Q: What does DFT-r2SCAN give for triclinic K$_2$In$_2$B$_2$P$_4$O$_{16}$(OH)$_2$ in P$\bar{1}$, no. 2?
A: The electronic part of the relative permittivity (ε$_{el}$) is 2.58, the ionic dielectric constant ε$_{ion}$ is 3.89, the n is 1.61, the birefringence is 0.017, the sub-bandgap reflectance is 0.054 and the electronic polarizability is 29.7 Å³ per formula unit.

Q: What does DFT-r2SCAN give for orthorhombic Ba$_2$Bi$_2$O$_7$ in Imma, no. 74?
A: The electronic part of the relative permittivity (ε$_{el}$) is 5.23, the ionic dielectric constant ε$_{ion}$ is 13.1, the n is 2.29, the birefringence is 0.055, the sub-bandgap reflectance is 0.153 and the electronic polarizability is 25.3 Å³ per formula unit.

Q: What does DFT-r2SCAN give for monoclinic Tb$_5$O$_4$(SeO$_3$)$_2$Cl$_3$ in C2/m, no. 12?
A: The electronic part of the relative permittivity (ε$_{el}$) is 3.65, the ionic dielectric constant ε$_{ion}$ is 12.7, the n is 1.91, the birefringence is 0.122, the sub-bandgap reflectance is 0.098 and the electronic polarizability is 36.5 Å³ per formula unit.

Task: estimate the DFT-r2SCAN result for tetragonal SbBO$_4$ in I4$_1$/amd, no. 141.
Answer: electronic part of the relative permittivity (ε$_{el}$) 4.15, ionic dielectric constant ε$_{ion}$ 7.77, n 2.04, birefringence 0.023, sub-bandgap reflectance 0.117 and electronic polarizability 6.59 Å³ per formula unit

Q: What does DFT-HSE06 give for 3R-ZrCl$_2$ in R3m, no. 160?
A: The electronic part of the relative permittivity (ε$_{el}$) is 8.66, the n is 2.94, the birefringence is 1.446, the sub-bandgap reflectance is 0.243 and the electronic polarizability is 11.0 Å³ per formula unit.

Q: What does DFT-HSE06 give for orthorhombic SrZnSnSe$_4$ in Ama2, no. 40?
A: The electronic part of the relative permittivity (ε$_{el}$) is 5.91, the n is 2.43, the birefringence is 0.289, the sub-bandgap reflectance is 0.174 and the electronic polarizability is 29.0 Å³ per formula unit.

Q: What does r2SCAN and r2SCAN+rVV10 give for tetragonal Ca$_3$SnTe$_4$ in P4/mmm, no. 123?
A: The electronic part of the relative permittivity (ε$_{el}$) is 12.2, the n is 3.50, the birefringence is 1.027, the sub-bandgap reflectance is 0.308, the electronic polarizability is 48.3 Å³ per formula unit and the maximum polar-mode LO frequency ω$_{LO}$ is 210 1/cm.

Task: estimate the DFT-HSE06 result for orthorhombic SrYO(BO$_3$) in Pnma, no. 62.
Answer: electronic part of the relative permittivity (ε$_{el}$) 3.01, n 1.74, birefringence 0.045, sub-bandgap reflectance 0.072 and electronic polarizability 9.18 Å³ per formula unit

Q: What does DFT-r2SCAN give for Ca3TeO6 in R-3?
A: The electronic part of the relative permittivity (ε$_{el}$) is 3.21, the ionic dielectric constant ε$_{ion}$ is 5.37, the n is 1.79, the birefringence is 0.022, the sub-bandgap reflectance is 0.080 and the electronic polarizability is 14.2 Å³ per formula unit.

Task: estimate the r2SCAN and HSE06 result for Ba4La2Cu6O13 in Fmmm.
Answer: electronic part of the relative permittivity (ε$_{el}$) 4.85, ionic dielectric constant ε$_{ion}$ 10.9, n 2.20, birefringence 0.204, sub-bandgap reflectance 0.141 and electronic polarizability 49.0 Å³ per formula unit

Q: What does DFT-HSE06 give for tetragonal BeSnN$_2$ in I$\bar{4}$2d, no. 122?
A: The electronic part of the relative permittivity (ε$_{el}$) is 5.79, the n is 2.41, the birefringence is 0.038, the sub-bandgap reflectance is 0.170 and the electronic polarizability is 6.46 Å³ per formula unit.

Task: estimate the DFT-HSE06 result for tetragonal Mg$_4$Te$_3$Se in P$\bar{4}$m2, no. 115.
Answer: electronic part of the relative permittivity (ε$_{el}$) 4.79, n 2.19, birefringence 0.005, sub-bandgap reflectance 0.139 and electronic polarizability 33.5 Å³ per formula unit

Q: What does DFT-r2SCAN give for trigonal Mg$_3$Ta$_6$O$_{11}$ in P$\bar{3}$m1, no. 164?
A: The electronic part of the relative permittivity (ε$_{el}$) is 6.27, the ionic dielectric constant ε$_{ion}$ is 5.59, the n is 2.50, the birefringence is 0.447, the sub-bandgap reflectance is 0.184 and the electronic polarizability is 35.9 Å³ per formula unit.

Q: What does DFT-HSE06 give for Cu2CdSiTeS3 in Cm?
A: The electronic part of the relative permittivity (ε$_{el}$) is 6.84, the n is 2.62, the birefringence is 0.088, the sub-bandgap reflectance is 0.200 and the electronic polarizability is 26.6 Å³ per formula unit.

Task: estimate the r2SCAN+U and HSE06 result for triclinic NaFe$_2$(HPO$_4$)(PO$_4$) in P$\bar{1}$, no. 2.
Answer: electronic part of the relative permittivity (ε$_{el}$) 2.49, ionic dielectric constant ε$_{ion}$ 4.14, n 1.58, birefringence 0.051, sub-bandgap reflectance 0.050 and electronic polarizability 14.6 Å³ per formula unit

Q: What does r2SCAN+U and HSE06 give for rhombohedral FeAlO$_3$ in R$\bar{3}$, no. 148?
A: The electronic part of the relative permittivity (ε$_{el}$) is 4.33, the ionic dielectric constant ε$_{ion}$ is 10.2, the n is 2.08, the birefringence is 0.058, the sub-bandgap reflectance is 0.123 and the electronic polarizability is 5.89 Å³ per formula unit.

Task: estimate the DFT-r2SCAN result for rhombohedral Ge$_2$TeSe in R$\bar{3}$m, no. 166 (remark: has imaginary modes).
Answer: electronic part of the relative permittivity (ε$_{el}$) 60.4, n 7.77, birefringence 0.153, sub-bandgap reflectance 0.596, electronic polarizability 22.2 Å³ per formula unit and maximum polar-mode LO frequency ω$_{LO}$ 136 1/cm

Task: estimate the DFT-HSE06 result for monoclinic Sr$_2$HoNbO$_6$ in P2$_1$/c, no. 14.
Answer: electronic part of the relative permittivity (ε$_{el}$) 4.02, n 2.01, birefringence 0.009, sub-bandgap reflectance 0.112 and electronic polarizability 16.8 Å³ per formula unit

Q: What does DFT-HSE06 give for orthorhombic GdYO$_3$ in Pnma, no. 62?
A: The electronic part of the relative permittivity (ε$_{el}$) is 3.94, the n is 1.98, the birefringence is 0.051, the sub-bandgap reflectance is 0.109 and the electronic polarizability is 8.62 Å³ per formula unit.

Q: What does r2SCAN and r2SCAN+rVV10 give for AgScZrSe4 in Imma?
A: The electronic part of the relative permittivity (ε$_{el}$) is 9.88, the ionic dielectric constant ε$_{ion}$ is 16.7, the n is 3.14, the birefringence is 0.115, the sub-bandgap reflectance is 0.268 and the electronic polarizability is 31.1 Å³ per formula unit.

Q: What does DFT-r2SCAN give for tetragonal KNbF$_6$ in P4$_2$/mcm, no. 132 (remark: has imaginary modes)?
A: The electronic part of the relative permittivity (ε$_{el}$) is 2.05, the ionic dielectric constant ε$_{ion}$ is 5.78, the n is 1.43, the birefringence is 0.008, the sub-bandgap reflectance is 0.032 and the electronic polarizability is 8.31 Å³ per formula unit.

As measured, Zn2SnO4 (Fd-3m) has an electronic permittivity of 4.13 (film, optical reflectance) and a refractive index of 2.
Q: What does DFT-HSE06 give for Zn2SnO4 in P4122?
A: The electronic part of the relative permittivity (ε$_{el}$) is 3.81, the n is 1.95, the birefringence is 0.002, the sub-bandgap reflectance is 0.104 and the electronic polarizability is 9.35 Å³ per formula unit.

Q: What does DFT-HSE06 give for monoclinic Sn$_4$SeS$_3$ in Pm, no. 6?
A: The electronic part of the relative permittivity (ε$_{el}$) is 12.6, the n is 3.55, the birefringence is 0.249, the sub-bandgap reflectance is 0.314 and the electronic polarizability is 38.3 Å³ per formula unit.

Q: What does DFT-r2SCAN give for monoclinic Ag$_2$ZnIn$_2$S$_5$ in Cm, no. 8?
A: The electronic part of the relative permittivity (ε$_{el}$) is 6.49, the ionic dielectric constant ε$_{ion}$ is 3.24, the n is 2.55, the birefringence is 0.029, the sub-bandgap reflectance is 0.190 and the electronic polarizability is 36.2 Å³ per formula unit.

Q: What does DFT-HSE06 give for AgP3S6 in P2/c?
A: The electronic part of the relative permittivity (ε$_{el}$) is 6.41, the n is 2.53, the birefringence is 0.780, the sub-bandgap reflectance is 0.188 and the electronic polarizability is 33.2 Å³ per formula unit.

Task: estimate the DFT-HSE06 result for monoclinic Sr$_2$SnMoO$_6$ in P2$_1$/c, no. 14.
Answer: electronic part of the relative permittivity (ε$_{el}$) 4.35, n 2.09, birefringence 0.059, sub-bandgap reflectance 0.124 and electronic polarizability 16.5 Å³ per formula unit

Q: What does PBEsol+U give for hexagonal BaCoO$_3$?
A: The electronic part of the relative permittivity (ε$_{el}$) is 7.03, the n is 2.65, the birefringence is 0.936, the sub-bandgap reflectance is 0.205, the electronic polarizability is 10.2 Å³ per formula unit and the maximum polar-mode LO frequency ω$_{LO}$ is 670 1/cm.

Task: estimate the DFT-HSE06 result for Ba2SrMoO6 in C2/m.
Answer: electronic part of the relative permittivity (ε$_{el}$) 4.13, n 2.03, birefringence 0.007, sub-bandgap reflectance 0.116 and electronic polarizability 19.2 Å³ per formula unit

Task: estimate the r2SCAN+U and HSE06 result for NiFe2(PO4)2 in P21/c.
Answer: electronic part of the relative permittivity (ε$_{el}$) 3.06, ionic dielectric constant ε$_{ion}$ 3.88, n 1.75, birefringence 0.081, sub-bandgap reflectance 0.074 and electronic polarizability 14.4 Å³ per formula unit

Q: What does DFT-HSE06 give for GaAl2Te3 in C2/m?
A: The electronic part of the relative permittivity (ε$_{el}$) is 7.32, the n is 2.71, the birefringence is 0.350, the sub-bandgap reflectance is 0.212 and the electronic polarizability is 30.3 Å³ per formula unit.

Q: What does DFT-HSE06 give for orthorhombic BiIn$_2$SbO$_8$ in Cmmm, no. 65?
A: The electronic part of the relative permittivity (ε$_{el}$) is 4.52, the n is 2.13, the birefringence is 0.201, the sub-bandgap reflectance is 0.130 and the electronic polarizability is 19.8 Å³ per formula unit.

Task: estimate the r2SCAN and r2SCAN+rVV10 result for tetragonal MgCd$_2$ZnSe$_4$ in I$\bar{4}$, no. 82.
Answer: electronic part of the relative permittivity (ε$_{el}$) 5.78, ionic dielectric constant ε$_{ion}$ 3.04, n 2.40, birefringence 0.016, sub-bandgap reflectance 0.170 and electronic polarizability 30.7 Å³ per formula unit